Computed values

With r²SCAN+U shifted to the HSE06 gap, we obtain for ferrobustamite (CaFeSi₂O₆) a RI at 589 nm (vibration direction 39° from b) of 1.71, a refractive index at 589 nm in a direction 34° from the a axis of 1.71 and an index of refraction at 589 nm for light polarized 48° from the c-axis of 1.72. With r2SCAN meta-GGA, we obtain for ScZr₅Rh₆ (space group Cmmm, #65) a mean Bader atomic volume of scandium of 10.3 Å^3, a mean Bader atomic volume of zirconium of 13.5 Å^3 and a mean Bader atomic volume of rhodium of 22.0 Å^3. In experiments on NaAg(NO2)2 (Fdd2), the volume is 14.39 Å³/atom (diffraction). Calculations on NaAg(NO2)2 (space group Fdd2) with r2SCAN meta-GGA yield a mean atomic volume of 13.7 Å³/atom. With r2SCAN meta-GGA, we obtain for TiPt₈ (space group I4/mmm, #139) an optical reflectivity R at 450 nm of 71 %, an optical reflectivity R at 550 nm of 66 %, an optical reflectivity R at 633 nm of 65 % and an optical reflectivity R at 650 nm of 66 %. With r2SCAN meta-GGA, we obtain for TaRhGa (space group P6̄2m, #189) a Ta 5d orbital occupancy per atom of 3.9, a Ta 5d-band center vs. EF (occupied states) of -2.86 eV, a Rh 4d orbital occupancy per atom of 8.2, a Rh 4d-band center vs. EF (occupied states) of -3.47 eV, a Ga 4s orbital occupancy per atom of 1.1 and a Ga 4s-band center vs. EF (occupied states) of -7.68 eV. Calculations on Rb2LiTiBr6 (space group C2/m) with r²SCAN+U+rVV10 yield a Nv at 300 K of 1.2e+20 per cm³, a splitting between the top valence band and the next same-spin band of 1.12 eV and a ΔE to VB top of opposite spin of 1.01 eV. With r²SCAN+rVV10, we obtain for C₂₄H₂₈B₂N₄Ni (space group P1̄, #2) a B 2p orbital occupancy per atom of 2.0, an occupied B 2p band center relative to the valence band maximum of -3.27 eV, a C 2p orbital occupancy per atom of 2.9 and an occupied C 2p band center relative to the valence band maximum of -5.22 eV. Calculations on C₁₀H₈N₂O (space group P1̄, #2) with r²SCAN+rVV10 yield a N 2p orbital occupancy per atom of 3.5 and an occupied N 2p band center relative to the valence band maximum of -3.43 eV. Calculations on Cs2AgP2O7 (space group Cc) with r2SCAN meta-GGA yield a maximum integrated spin magnetization within an atomic sphere of 0.44 Bohr magnetons and a ΔE (lowest non-altermagnetic order minus lowest altermagnetic order) of -1.4 meV per magnetic atom. With r2SCAN meta-GGA, we obtain for La₂Zn₄AlSi₃ (space group P4̄m2, #115) an Al 3p orbital occupancy per atom of 2.5, an Al 3p-band center vs. EF (occupied states) of -3.62 eV, a Si 3p orbital occupancy per atom of 3.5 and a Si 3p-band center vs. EF (occupied states) of -3.55 eV. Experiment gives KF·2H2O (Pmc21) a density of 1.671 g/cm³ (orthorhombic). With r²SCAN+rVV10, we obtain for KF·2H₂O (space group Pmc2₁, #26) a shear modulus of elasticity of 7.8 GPa, an elastic modulus (E) of 21.4 GPa, a Poisson ratio (ν) of 0.36, a density of 1.75 g cm⁻³, a bulk modulus B of 26.2 GPa and an elastic anisotropy (universal index) of 0.82. Calculations on YF3 (space group P-3c1) with r2SCAN meta-GGA yield a band gap pressure coefficient of 42.5 meV/GPa, a theoretical slope of Eg versus the natural logarithm of volume of -5.82 eV, a theoretical V(∂Eg^dir/∂V) of -5.84 eV and a bulk modulus B of 137 GPa. Calculations on LaAgCd (space group P6̄m2, #187) with r2SCAN meta-GGA yield an interband ε2 at 0.5 eV of 68, an interband ε2 at 0.75 eV of 64, an interband ε2 at 1 eV of 43, an interband ε2 at 1.25 eV of 34, an interband ε2 at 1.5 eV of 24 and an interband ε2 at 2 eV of 12. With HSE06 hybrid DFT, we obtain for Cs₂PaI₂Cl₄ (space group I4/mmm, #139) a theoretical smallest direct band-gap energy Eg,dir of 3.29 eV. With r²SCAN+rVV10 shifted to the HSE06 gap, we obtain for K₂SnS₄ (space group C2/m, #12) a refractive index extrapolated to infinite wavelength of 2.06, a high-frequency dielectric constant ε∞ of 4.24, a 589 nm refractive index of 2.16, a birefringence in the long-wavelength limit of 0.233, a birefringence at 589 nm of 0.242 and a V-number of 12. Calculations on Ba₂LaF₈ (space group Immm, #71) with r2SCAN meta-GGA yield a heat of formation of -3.88 eV/atom.